{"formula": "LuAg2 intermetallic", "sg": "I4/mmm", "xc": "PBE", "volume [Å³ per atom]": 20.7}
{"formula": "3C-SiC", "sg": "F-43m", "case": "+2.4% uniaxial strain along [110], other dimensions held", "xc": "MS2", "reciprocal of the direction-averaged inverse hole effective mass [mₑ]": 0.497, "strain energy [meV/atom]": 9.281, "uniaxial stress (+ tensile, − compressive) [GPa]": 11.92, "experimental value": "unstrained SiC (3C, F-43m): hole mass 0.45 m_e"}
{"formula": "hcp Ag", "sg": "P63/mmc", "case": "started as hcp", "xc": "PBEsol", "volume [Å³ per atom]": 16.7, "experimental value": "volume 17.81 Å³/atom (diffraction)"}
{"formula": "wurtzite AlN", "sg": "P63mc", "case": "+3% uniaxial strain along [1-100]", "xc": "MEAM (force field)", "volume [Å³ per atom]": 10.5, "experimental value": "unstrained AlN (P63mc): volume 10.43 Å³/atom (diffraction)"}
{"formula": "TiRh2In intermetallic", "sg": "Fm-3m", "xc": "WC", "calculated band gap E_g [eV]": 0.00}
{"formula": "TaN (tantalum nitride)", "sg": "P63/mmc", "xc": "PBE", "remark": "doubtful", "⟨v_F⟩ [10⁵ m/s]": 4.647}
{"formula": "MgGeN2 (magnesium germanium nitride)", "sg": "R3m", "case": "+1.2% (0001) biaxial strain", "xc": "PET-MAD-S 1.6 (machine-learned potential)", "strain energy [meV/atom]": 3.761, "mean in-plane stress (negative in compression) [GPa]": 4.020}
{"formula": "TiCu2Al intermetallic", "sg": "P4mm", "xc": "r2SCAN", "remark": "without LO-TO splitting", "top zone-centre optical mode [cm-1]": 315}
{"formula": "RuIr intermetallic", "sg": "P-3m1", "xc": "PBE", "ρλ perpendicular to the c-axis [10⁻¹⁶ Ω m²]": 4.874, "ρλ along the c-axis [10⁻¹⁶ Ω m²]": 5.713}
{"formula": "C1 N1 Nb2", "sg": "P3m1", "xc": "vdW-DF2", "volume [Å³ per atom]": 14.7}
{"formula": "wurtzite CdSe", "sg": "P63mc", "xc": "B3LYP", "calculated smallest direct gap [eV]": 1.864, "experimental value": "band gap 1.7 eV (hexagonal)"}
{"formula": "BaSi2 (barium disilicide)", "sg": "P-3m1", "case": "at the lattice parameters of CaSi2", "xc": "r2SCAN", "intrinsic resistivity at 300 K [μΩ-cm]": 23.3}
{"formula": "TaRuCN", "sg": "P3m1", "xc": "r2SCAN+D3(BJ)", "ρλ perpendicular to the c-axis [10⁻¹⁶ Ω m²]": 15.96, "ρλ along the c-axis [10⁻¹⁶ Ω m²]": 7.289}
{"formula": "fcc aluminum", "case": "under uniaxial strain of +1% in the [110] direction", "xc": "PBEsol", "volume [Å³ per atom]": 16.3, "experimental value": "unstrained Al (Fm-3m): volume 16.41 Å³/atom (diffraction)"}
{"formula": "ordered CuIn0.5Ga0.5O2", "sg": "R-3m", "xc": "r2SCAN", "calculated smallest direct gap [eV]": 1.469}
{"formula": "calcite-type aluminum orthoborate", "xc": "PBEsol", "ρ_calc [g/cm^3]": 3.587, "average distance from each atom to its closest neighbor [angstrom]": 1.492, "unit-cell edge length a [angstrom]": 4.478, "unit-cell parameter c [angstrom]": 13.72, "mean distance between the aluminum site and the 6 closest atoms [angstrom]": 1.926, "experimental value": "a = 4.464, c = 13.745 Å (diffraction)"}